When Mg2HfPd2 (I4/mmm) is calculated with r2SCAN meta-GGA, the mean atomic volume is 17.9 Å3/atom.

We ran r2SCAN meta-GGA on La3CuGeS7 (P63) and found that its heat of formation is -1.80 eV per atom.

We ran our DFT code (PBEsol) on C: diamond with 1 C and 3 H added, in charge state +1, structure e65a16 and found that its E − E_start is -1.90 eV.

When hexagonal In4Co2Sm3 (P-6, hexagonal) is calculated with r2SCAN meta-GGA (remark: 4f moments left out), the total magnetic moment per atom is 0.00 μB/atom.

When monoclinic PbOF (C2/c, monoclinic) is calculated with optB86b-vdW, the heat of formation is -1.61 eV per atom.

When rhombohedral WYN3 (10-14) (R3c, rhombohedral) is calculated with r2SCAN meta-GGA, the surface energy γ is 1.62 J m-2.

When trigonal TaCuF6 (P312, trigonal) is calculated with r2SCAN meta-GGA, the total magnetic moment per atom is 0.00 μB/atom.

We ran r2SCAN+rVV10 on LaZrSb (I4/mmm) and found that its total magnetic moment per atom is 0.00 μB/atom.

When orthorhombic Zn2BaO3 (Immm, orthorhombic) is calculated with r2SCAN meta-GGA, the theoretical energy gap is 2.11 eV.

We ran r2SCAN+rVV10 on hexagonal MgBa3S3Cl2 (10-12) (P63/mcm, hexagonal) and found that its surface energy γ is 0.61 J m-2.

We ran PET-MAD (on structures that it relaxed, not DFT) on orthorhombic In2NiY (0 1 0) (Cmcm, orthorhombic) and found that its MLIP activation barrier Ea for NH3 dissociation from the gas phase at MLIP-optimized geometries is 0.00 eV and its dissociation barrier of adsorbed NH3 (MLIP, on MLIP-relaxed structures) is 1.10 eV.

We ran PBEsol, at the ground state's structure on monoclinic AlSrLi3S4 (P21/m, monoclinic) and found that its Ce(III) 5d level depth below EC (est.) is 1.32 eV.

We ran VASP (PBEsol with hybrid band edges) on Ta-doped (10^20.61 cm⁻³) WSe2 alloyed with 5% WS2 and grown at 1100 °C with an anion share of 0.8 (remark: an upper limit) and found that its log₁₀ of the concentration of compensating charges in cm⁻³ is 12.

When tetragonal Re2VSi2 (P4/mbm, tetragonal) is calculated with r2SCAN meta-GGA, the heat of formation is -0.14 eV per atom.

When the Cd knock-out event in GaSb at −2% lattice strain is calculated with DFT (PBEsol), the energy stored in the Frenkel pair is 2.41 eV.

When hexagonal In2Pt3 (P63/mmc, hexagonal) is calculated with DFT (PBE), the density ρ is 13.97 g/cm^3, the E_hull (compound itself excluded from the hull) is -40 meV per atom, the energy of cohesion is 4.73 eV per atom and the Fermi-level density of states is 0.14 per eV per atom.

When B2 RuZr (1 0 0) is calculated with DFT (PBE), the surface energy γ is 2.25 J m-2.

We ran HSE06+D3 on tetragonal Pb2TlO2Br (P4mm, tetragonal) and found that its total magnetic moment per atom is 0.00 μB/atom.

When tetragonal Ag2LaSi2 (I4/mmm, tetragonal) is calculated with DFT (PBE), the heat of formation is -0.48 eV per atom.

When TlBiF6 (R-3) is calculated with r2SCAN+rVV10, the mean atomic volume is 15.7 Å3/atom.

Experiment gives MgSiP2 (I-42d) a volume of 20.65 Å³/atom (diffraction). We ran r2SCAN meta-GGA on chalcopyrite MgSiP2 (I-42d) and found that its mean atomic volume is 20.9 Å3/atom.

When a crystal of SnO grown at anion share 1 and a temperature of 300 °C, with thallium doping of 10^17 per cm³ is calculated with VASP (PBEsol with hybrid band edges), the log10 of the p-type carrier density in 1/cm³ is 17.00, the acceptor level EA is 0.0606 eV and the chemical potential excess over saturation is -0.184 eV.

We ran r2SCAN+rVV10 on tetragonal Rh4AcCsAs4 (P4/mmm, tetragonal) and found that its total magnetic moment per atom is 0.00 μB/atom.

When orthorhombic Os3Ti2LiSi3 (Amm2, orthorhombic) is calculated with DFT (PBEsol), the density ρ is 10.28 g/cm^3 and the Fermi-level density of states is 0.31 per eV per atom.